{"formula": "triclinic SrFe2P4O14", "sg": "#2", "case": "in the ferromagnetic phase", "xc": "HSEsol", "calculated band gap [eV]": 3.6}
{"formula": "ZrPtSe2Te2", "case": "free-standing 2D crystal, in-plane strain: -1.5%, biaxial", "xc": "revTPSS", "calculated band gap [eV]": 0.2}
{"formula": "PbSO4", "sg": "Pmn21", "xc": "HSE06@PBE", "calculated band gap [eV]": 5.4}
{"formula": "orthorhombic In2Ga2P3Sb", "sg": "#38", "case": "[100] axis strained uniaxially by -0.8%", "xc": "r²SCAN", "remark": "doubtful: the gap is so narrow that the bands may be crossed or inverted", "calculated band gap [eV]": 0.1}
{"formula": "cubic GeTe", "sg": "#225", "xc": "HSEsol", "calculated band gap [eV]": 0.3, "experiment": "GeTe (distorted rock salt, R3m): band gap 0.6 eV"}
{"formula": "cubic HAlO2", "sg": "#205", "case": "[001] axis strained uniaxially by +2.4%", "xc": "LDA", "calculated band gap [eV]": 5.2}
{"formula": "tetragonal B4SbAs2P", "sg": "#111", "xc": "PBEsol", "calculated band gap [eV]": 0.8}
{"formula": "tetragonal CuBiOTe", "sg": "#129", "case": "ε_biax = +1% in the (100) plane", "xc": "r²SCAN", "calculated band gap [eV]": 0.0, "experiment": "unstrained CuBiOTe (P4/nmm): optical gap 0.4 eV (optical absorption)"}
{"formula": "AuAsF4", "sg": "Cmmm", "case": "at 8 GPa", "xc": "WC", "calculated band gap [eV]": 0.0}
{"formula": "trigonal Mg3H4Se5", "sg": "#164", "xc": "LDA", "calculated band gap [eV]": 2.3}
{"formula": "rhombohedral copper gallium oxide (CuGaO2)", "sg": "#166", "case": "at the lattice parameters of CuAlO2", "xc": "WC", "calculated band gap [eV]": 1.3, "experiment": "unstrained CuGaO2 (R-3m): band gap 2.55 eV (powder, optical absorption)"}
{"formula": "triclinic PtSSe", "sg": "#2", "case": "P-1 configuration, 54% heteroatomic pairs", "xc": "r2SCAN+rVV10", "calculated band gap [eV]": 0.0}
{"formula": "cubic Li-Ca-Mg compound LiCa2Mg", "sg": "#225", "case": "ε_biax = -1.5% in the (001) plane", "xc": "PBE", "calculated band gap [eV]": 0.0}
{"formula": "orthorhombic Si5Ge2CSn2", "sg": "#44", "case": "external pressure of 1.5 GPa", "xc": "r²SCAN", "calculated band gap [eV]": 0.0}
{"formula": "tetragonal zinc tin oxide (ZnSnO2)", "sg": "#99", "xc": "GW (G₀W₀@PBE)", "calculated band gap [eV]": 2.2}
{"formula": "HfWS2Se2", "case": "free-standing 2D crystal", "xc": "HSEsol", "calculated band gap [eV]": 0.0}
{"formula": "tetragonal Ti-Ta-Co-Al compound TiTaCo3Al3", "sg": "#115", "xc": "PBEsol", "calculated band gap [eV]": 0.0}
{"formula": "hexagonal titanium niobium nitride (TiNbN2)", "sg": "#187", "case": "external pressure of 4 GPa", "xc": "PBEsol", "calculated band gap [eV]": 0.0}
{"formula": "cubic HgSO4", "sg": "#216", "case": "external pressure of 4 GPa", "xc": "HSE06@PBE", "calculated band gap [eV]": 4.1, "experiment": "HgSO4 (Pmn21) at ambient pressure: band gap 4.13 eV (298 K, UV-Vis-NIR transmittance)"}
{"formula": "tetragonal tin zirconium titanium oxide (Sn2ZrTiO6)", "sg": "#123", "case": "at the lattice parameters of Pb2ZrTiO6", "xc": "LDA+U", "calculated band gap [eV]": 1.5}
{"formula": "monoclinic Co-Ni-Cu compound Co3NiCu2", "sg": "#8", "case": "[010] axis strained uniaxially by -2%", "xc": "PBE", "calculated band gap [eV]": 0.0}
{"formula": "monoclinic cadmium zinc tungsten oxide (CdZnW2O8)", "sg": "#3", "case": "[001] axis strained uniaxially by +1.6%", "xc": "PBEsol", "calculated band gap [eV]": 2.9}
{"formula": "tetragonal ordered MgSe0.25Te0.75", "sg": "#121", "xc": "LDA", "calculated band gap [eV]": 2.1}
{"formula": "alpha-NiS", "sg": "#194", "case": "P-3m1 starting geometry", "xc": "RPBE", "calculated band gap [eV]": 0.0, "experiment": "band gap 0.15 eV (hexagonal NiAs-type, low-temperature phase, single crystal, optical reflectivity)"}